Task: estimate the DFT-PBEsol result for trigonal CuAlO$_{2}$ (P3m1).
Answer: volume per atom 10.9 Å^3/atom
In the lab, CuAlO2 (R-3m) shows a volume of 10.04 Å³/atom (diffraction).

Task: estimate the MACE-MPA-0 (machine-learned potential) result for trigonal TaNbMo$_{2}$Co$_{8}$ (P3m1).
Answer: second-order elastic constant C$_{44}$ 77.46 GPa, Poisson's ratio from the Hill-averaged bulk and shear moduli 0.327, polycrystalline P-wave velocity 5.682 km/s, polycrystalline transverse sound velocity 2.880 km/s and θ$_{D}$ from elastic constants 414.1 K

Task: estimate the DFT (LDA) result for wurtzite GaSb (P6$_{3}$mc) ([1-100], [11-20] shear strain component = +3.38%) (remark: without LO-TO splitting).
Answer: top zone-centre optical mode 229 cm^-1
Measurements on unstrained GaSb (zinc blende, F-43m) find a highest zone-centre phonon of 225.6 cm⁻¹ (Raman scattering).

Task: estimate the revPBE result for cassiterite (SnO$_{2}$) (under uniaxial strain of +1.5% in the [001] direction, other dimensions fixed).
Answer: theoretical energy gap 0.00 eV
In experiments on unstrained SnO2 (P42/mnm), the band gap is 3.5 eV (approximate).

Task: estimate the DFT-PBE result for monoclinic Mg$_{2}$Cd$_{3}$HgTe$_{6}$ (Cm) (biaxially strained by +3% in the (100) plane).
Answer: longest Te bond length in the first coordination shell 2.908 Å and ε$_{⊥}$ (normal to the (100) plane) -4.044 %

Task: estimate the AM05 result for B1 MgTe (NaCl-type starting structure).
Answer: relative energy vs. the sphalerite-type polymorph 20.78 meV/atom

Q: What does PET-OMAD-S+D3(BJ) (machine-learned potential) give for monoclinic In$_{6}$PAs$_{4}$Sb (Pm)?
A: The volume per atom is 27.8 Å^3/atom.

Task: estimate the DFT-PBEsol result for AgPb (Pm-3m).
Answer: DOS within ~0.2 eV of E$_{F}$ 0.339 states/eV per atom and mean Fermi speed 11.58 10⁵ m/s

Task: estimate the DFT-PBEsol result for diaboleite (H$_{4}$Pb$_{2}$CuO$_{4}$Cl$_{2}$).
Answer: net magnetization 0.08 μB per atom

Q: What does DFT-PBEsol give for orthorhombic Zr$_{2}$TiN$_{3}$ (Immm)?
A: The volume per atom is 11.1 Å^3/atom.

Task: estimate the PBE+D3(BJ) result for tetradymite-type Sb2SeTe2 (R-3m) (remark: without LO-TO splitting).
Answer: top zone-centre optical mode 179 cm^-1
When it is measured, the highest zone-centre phonon is 168 cm⁻¹ (rhombohedral tetradymite-type, 300 K, polarised micro-Raman).

Task: estimate the PBE+D3 result for cubic perovskite CsPbBr$_{3}$ ([110], [001] shear strain component = +3.6%).
Answer: theoretical energy gap 1.72 eV

Task: estimate the DFT-PBEsol result for rhombohedral BiFeO3 (R3c) (-1.5% biaxial strain in the (0001) plane) (remark: doubtful).
Answer: CBM effective mass 6.05 m_0

Q: What does DFT-PBEsol give for trigonal CoPt$_{3}$Al$_{6}$ (P3m1)?
A: The volume per atom is 15.2 Å^3/atom.

Task: estimate the DFT-PBE result for wurtzite BP (P63mc).
Answer: volume per atom 11.7 Å^3/atom
Experimentally, BP (F-43m) has a volume of 11.68 Å³/atom (diffraction).

Task: estimate the DFT-PBE result for CsBa₂AsBr₂ (P-6m2, No. 187) (+1.5% biaxial strain parallel to (0001)) (remark: without LO-TO splitting).
Answer: top zone-centre optical mode 146 cm^-1

Q: What does DFT-r2SCAN give for Mg2ZnO3 (P-3m1) (-2.4% biaxial strain in the (0001) plane)?
A: The ε$_{⊥}$ (normal to the (0001) plane) is 1.184 %.

Task: estimate the DFT-r2SCAN result for monoclinic InZnSiN$_{3}$ (Cc).
Answer: lattice constant a 9.748 Å, lattice parameter b 5.640 Å, c-axis length 5.170 Å, crystal density 5.848 g/cm³, mean distance to the closest neighbouring atom 1.847 Å and lattice parameter β (conventional cell) 90.08 degrees

Task: estimate the DFT-PBEsol result for monoclinic AlTaO$_{4}$ (C2/m) (ε$_{biax}$ = -3.6% in the (001) plane, all other strains zero).
Answer: mean distance to the closest neighbouring atom 1.818 Å, minimum first-shell distance around O 1.774 Å and longest O bond length in the first coordination shell 2.140 Å

Task: estimate the DFT-PBEsol result for tetragonal ZrGeTiSiS$_{8}$ (I-4m2) (external pressure of 10 GPa) (remark: doubtful).
Answer: DOS within ~0.4 eV of E$_{F}$ 0.372 states/eV per atom

Task: estimate the rev-vdW-DF2 result for ZrWS4 (P-6m2) (remark: doubtful).
Answer: DOS within ~0.2 eV of E$_{F}$ 0.168 states/eV per atom

Task: estimate the DFT-PBE result for GaRu2Al (Fm-3m).
Answer: DOS within ~0.2 eV of E$_{F}$ 0.822 states/eV per atom and mean Fermi speed 5.050 10⁵ m/s

Task: estimate the PET-OMAD-S (machine-learned potential) result for Cd6S3Te2Se (P31m).
Answer: frequency of the lowest Γ-point optical mode (negative values denote imaginary frequencies) 30.03 cm^-1

Task: estimate the optB88-vdW result for cubic WCo$_{3}$ (Pm-3m).
Answer: compression modulus 278 GPa

Task: estimate the DFT-PBE result for orthorhombic YPb$_{2}$TaO$_{6}$ (Amm2).
Answer: orientationally averaged effective hole mass (harmonic average) 0.765 m_0

Task: estimate the DFT-PBEsol result for orthorhombic SnGe$_{2}$O$_{6}$ (C222) (remark: doubtful).
Answer: orientationally averaged effective hole mass (harmonic average) 3.661 m_0

Q: What does SevenNet-l3i5 (machine-learned potential) give for ellisite (Tl$_{3}$AsS$_{3}$) (R3m)?
A: The volume per atom is 29.2 Å^3/atom.
In experiments on it, the volume is 26.41 Å³/atom (diffraction).

Task: estimate the MS2 result for trigonal ZrSiCSn (P3m1) (at the lattice parameters of GeSiCSn).
Answer: theoretical energy gap 0.00 eV

Q: What does DFT-r2SCAN give for orthorhombic LaSc$_{2}$AlO$_{6}$ (Pmn2$_{1}$)?
A: The crystal density is 4.860 g/cm³, the mean distance to the closest neighbouring atom is 1.951 Å, the lattice constant a is 8.209 Å, the lattice parameter b is 5.420 Å, the c-axis length is 5.403 Å and the Sc-site bond length averaged over the 6 nearest neighbours is 2.134 Å.

Q: What does DFT (LDA) give for trigonal TaWNbP$_{3}$ (P3m1)?
A: The DOS within ~0.2 eV of E$_{F}$ is 0.352 states/eV per atom.

Q: What does DFT-HSE06 give for SnGe3O8 (Pmmm)?
A: The theoretical energy gap is 2.49 eV.

Q: What does DFT-r2SCAN give for tetragonal Pb$_{2}$TiSnO$_{6}$ (P4/mmm) (remark: doubtful)?
A: The CBM effective mass is 0.78 m_0.